Simulation summary

With PBEsol, we obtain for Lu1 O8 Ta2 Y1 (#3) a CBM effective mass of 1.75 m_0.

Calculations on t-selenium (-1% uniaxial deformation along [0001]) with optB88-vdW yield a CBM effective mass of 0.14 m_0.

When unstrained ZnSe (F-43m) is measured, the electron mass is 0.17 m_e. With rev-vdW-DF2, we obtain for zinc blende ZnSe (#216) (biaxially strained by +3.6% in the (001) plane) a CBM effective mass of 0.08 m_0.

Calculations on Al8 C4 O1 S3 (#160) with PBEsol yield a CBM effective mass of 0.32 m_0.

With PBE, we obtain for Cd4 S3 Se1 (#6) a CBM effective mass of 0.11 m_0.

Calculations on Mg2Zn3O5 (R3m) (at 8 GPa) with vdW-DF2 yield a CBM effective mass of 0.25 m_0.

With optB88-vdW, we obtain for Ge1 O7 Sn1 Y2 (#8) (biaxially strained by -2.25% in the (010) plane) a CBM effective mass of 0.45 m_0.

In experiments on Mg2Ge (Fm-3m), the electron mass is 0.18 m_e (quoted in a review). Calculations on antifluorite magnesium germanide (#225) with r2SCAN+rVV10 yield a CBM effective mass of 0.24 m_0.

Calculations on Cd1 Mg2 S3 Se1 Zn1 (#8) with PBEsol+D3(BJ) yield a CBM effective mass of 0.19 m_0.

With PBE, we obtain for Ag1 Li1 O6 Ta2 (#146) a CBM effective mass of 0.87 m_0.

With LDA, we obtain for zinc pyroarsenate (#12) (using the Zn2V2O7 cell parameters) a CBM effective mass of 0.28 m_0.

Calculations on Al1 Cl6 Cs2 Na1 (#225) ((001)-plane biaxial strain: -3%, cell clamped out of plane) with PBEsol yield a CBM effective mass of 0.44 m_0.

Calculations on Na2 Nb1 O6 Ta1 (#146) with PBEsol yield a CBM effective mass of 0.65 m_0.

With LDA, we obtain for Al1 Ga2 N3 (#71) a CBM effective mass of 0.29 m_0.

Calculations on aluminum phosphate (#82) (+2.4% uniaxial deformation along [110]) with PBEsol yield a CBM effective mass of 0.57 m_0.

Calculations on Cd5 Hg1 S3 Se3 (#8) with PBEsol yield a CBM effective mass of 0.06 m_0.

Calculations on Se7 Te1 W4 (#156) with GFN1-xTB (tight binding) yield a CBM effective mass of 0.57 m_0.

With PBE, we obtain for InGaAl2Se6 (Cm) a CBM effective mass of 0.24 m_0.

Calculations on zinc blende aluminum phosphide (#216) with PBE yield a CBM effective mass of 0.33 m_0.

Calculations on Hf2 La1 Na1 O6 (#123) with PBEsol (remark: doubtful) yield a CBM effective mass of 0.50 m_0.

Calculations on Na1 O6 Sc1 Ti2 (#123) with PBEsol (remark: doubtful) yield a CBM effective mass of 0.55 m_0.

With PBE, we obtain for Ba1 Bi1 Hf1 Na1 O6 (#131) (remark: doubtful) a CBM effective mass of 0.31 m_0.

With PBEsol, we obtain for Hf1 O6 Pb2 Zr1 (#107) ((110)-plane biaxial strain: +2%, cell clamped out of plane) a CBM effective mass of 0.34 m_0.

With PBE, we obtain for Cd4 Hf1 O8 Sn1 (#10) (2.5 GPa) a CBM effective mass of 0.18 m_0.

Calculations on As4 I1 K1 O6 (#191) (biaxially strained by +0.5% in the (0001) plane) with SCAN yield a CBM effective mass of 0.37 m_0.

When ZnS (hexagonal (C6v)) is measured, the electron mass is 0.28 m_e (single crystal). With WC, we obtain for 8H-zinc sulfide a CBM effective mass of 0.17 m_0.

With PBEsol, we obtain for Cd2 S8 Se1 Te1 Zn8 (#6) (-0.75% uniaxial deformation along [100]) a CBM effective mass of 0.13 m_0.

With PBEsol, we obtain for B1 Ga2 P3 (#44) a CBM effective mass of 0.33 m_0.

Calculations on As1 Ga6 P4 Sb1 (#6) ((001)-plane biaxial strain: -3.6%, cell clamped out of plane) with LDA (remark: doubtful) yield a CBM effective mass of 0.23 m_0.

With PBEsol+D3, we obtain for Cl6 Pb1 Si1 (#149) (under +0.75% shear between [11-20] and [0001]) (remark: doubtful) a CBM effective mass of 1.61 m_0.

With PBEsol, we obtain for Ge3 N8 Sn3 (#6) a CBM effective mass of 0.16 m_0.

With PBE, we obtain for Sr2InSbN4 (C2/m) a CBM effective mass of 0.12 m_0.